## Ag3Cd [Pnnm], +1% biaxial strain in the (100) plane, other dimensions held
DFT (PBEsol) results
mean nearest-neighbor separation: 2.900 Å
shortest bond length from Ag to its first coordination sphere: 2.900 Å
largest Ag–ligand distance in the first coordination shell: 2.972 Å

## HfSSe [P3m1]
optB88-vdW results
mean atomic volume: 24.0 Å³ per atom

## rhombohedral indium aluminum oxide (In3AlO6) [R3]
revTPSS results
remark: doubtful: it includes the strain energy of another functional's geometry
ΔEf: -1.92 eV/atom

## trigonal Nb4S5Se3 [P3m1], (0001) plane strained biaxially by +3%
GFN1-xTB (tight binding) results
mean atomic volume: 17.3 Å³ per atom

## hexagonal Os-Hg-Pb compound Os4HgPb [P-6m2]
SCAN results
theoretical E_gap: 0.00 eV

## hexagonal tungsten molybdenum sulfide (W3MoS8) [P-6m2], (0001) plane strained biaxially by -2.25%
HSE06@PBE results
theoretical E_gap: 1.36 eV
experiment: Mo0.25W0.75S2 (alloy, P63/mmc): optical gap = 1.9 eV (1 layer, reflectance contrast at room temperature)

## zinc-blende InBi
DFT (PBEsol) results
crystal density: 7.080 g/cm³
mean nearest-neighbor separation: 2.911 Å
a-axis length: 6.722 Å
minimum distance from Bi to any other atom: 2.911 Å

## cubic scandium gallium carbide (Sc3GaC) [Pm-3m]
DFT (PBEsol) results
remark: doubtful
N(E) within ~0.2 eV of EF: 0.170 states/eV per atom

## trigonal chromium oxide (Cr3O) [P-31c], uniaxial ε_[0001] = +2.4%, ε⊥ = 0
DFT (PBEsol) results
N(E) within ~0.4 eV of EF: 1.172 states/eV per atom
strain-induced change in total energy: 6.716 meV per atom

## Ba3HfPb2O9 [P4/mmm]
MACE-MPA-0 (machine-learned potential) results
ΔEf: -2.39 eV/atom

## rhombohedral gallium aluminum phosphide (GaAlP2) [R3m], under 3 GPa
DFT (PBEsol) results
lowest zone-center optical phonon frequency (negative if imaginary): 82.88 1/cm

## rhombohedral copper gallium chromium selenide (CuGaCr2Se6) [R3]
DFT (PBEsol) results
crystal density: 6.146 g/cm³
mean nearest-neighbor separation: 2.410 Å
a-axis length: 6.349 Å
c: 16.51 Å
average distance from the Ga site to its 7 nearest neighbors: 2.708 Å